First-principles data

| Formula | Symmetry | experiment | Theory | Result |
|---|---|---|---|---|
| PbTa4O11 | R32 | PbTa4O11 (R3): band gap 3.8 eV (powder) | DFT-r2SCAN | computed min. direct gap (incl. SOC) 3.66 eV |
| scheelite-type GdVO4 | - | - | DFT-HSE06 | computed smallest direct gap 4.48 eV |
| CaMg2In4 | #139 | - | DFT-r2SCAN | electric field gradient Vzz at Ca 1.62 ×10²¹ V/m²; asymmetry parameter of the electric field gradient at Ca 0.00; magnitude of CQ(Ca) 1.60 MHz; highest NQR transition frequency for Ca 0.343 MHz; electric field gradient Vzz at Mg -0.74 ×10²¹ V/m²; asymmetry parameter of the electric field gradient at Mg 0.00 |
| FrPdF5 | #74 | - | DFT-r2SCAN | cell volume per atom 20 Å3/atom |
| LaFe3Al9 | #12 | - | DFT-r2SCAN | Al 3p electron count per atom (filled states) 2.2; occupied Al 3p band centre relative to EF -3.95 eV |
| CaMgNiF6 | #163 | - | r2SCAN+U | modulus of rigidity 37.0 GPa; Young's modulus (Y) 96.8 GPa; Poisson's ratio 0.31; calculated density 3.48 g/cc; incompressibility K 82.8 GPa; universal elastic anisotropy (AU) 0.77 |
| Mo2RuSi | #71 | - | DFT-r2SCAN | lightness (L*) 80; redness (a*) 0.00; b* value -1; metric chroma C*ab 1 |
| TaMnFeCo | #216 | - | DFT-r2SCAN | real part of the relative permittivity at 633 nm 10; ε″(633 nm) 26 |